formula, symmetry, measured, functional, mean atomic volume [Å^3/atom]
Au6Ra2Th, "P6/mmm, hexagonal", -, r²SCAN, 28
GeS6Si4, "F-43m, cubic", -, r²SCAN, 25
ZrTi, Pmmn, -, r²SCAN, 21
WSi2 (tungsten disilicide), "Cccm, orthorhombic", WSi2 (I4/mmm): volume 13.48 Å³/atom (diffraction), r²SCAN, 13
GeSbZr, "P4/nmm, tetragonal", -, vdW-DF-cx, 21
InAlP2, I212121, -, r²SCAN, 23
Al3As3Si5, "R3m, rhombohedral", -, r²SCAN, 22
O3SnZr, "R-3, rhombohedral", -, r2SCANh, 18
LiHfCdB3, P-3m1, -, r²SCAN, 12
Ag2CuTaTe4, P-42m, -, r²SCAN, 31
As2Lu3Se, "Immm, orthorhombic", -, r2SCAN+rVV10, 22
Ba2Zn, "I4/mmm, tetragonal", -, rev-vdW-DF2, 41